Within GW (G₀W₀@PBE), SrGa2O4 (strontium gallium oxide) (Pnma, no. 62) is found to have a calculated lowest direct band-gap energy E_dir of 4.516 eV.

Ge6Se5 (C2/m) was studied in r2SCAN meta-GGA, where its formation energy equals 0.1 eV per atom.

W2NbGe2 (tungsten niobium germanide) (P4/mbm, no. 127) (on the lattice of Hf2NbGe2) was studied in DFT (PBEsol), where its average DOS within approximately ±0.2 eV of the Fermi level equals 0.872 states/eV per atom.

Within SevenNet-0 (machine-learned potential), Ni2N (Pbcn) (remark: doubtful: it relaxed to a cell whose proportions differ from the given one's by over 8%) is found to have a mean atomic volume of 9 Å³/atom.

α-MoNiO4 (+2.4% biaxial strain in the (100) plane) was studied in DFT (PBEsol), where its highest spin magnetic moment among all atomic sites equals 1.526 Bohr magnetons, its strain energy per atom equals 9.271 meV/atom and its mean in-plane stress (negative in compression) equals 5.098 GPa. Experimentally, unstrained MoNiO4 (C2/m) has an ordered moment of 1.45 μB (for Ni, 1.5 K, neutron powder diffraction).

Within PBEsol+SOC, AlB2-type YB2 (P6/mmm, no. 191) is found to have an average DOS within approximately ±0.4 eV of the Fermi level of 0.355 states/eV per atom.

Within DFT (PBEsol), Y2ScBN4 (I-4m2) is found to have an average DOS within approximately ±0.2 eV of the Fermi level of 0.065 states/eV per atom.

BN (F-43m, no. 216) was studied in GLLB-SC, where its directional harmonic mean hole mass ⟨1/m_h*⟩⁻¹ equals 0.896 m_e.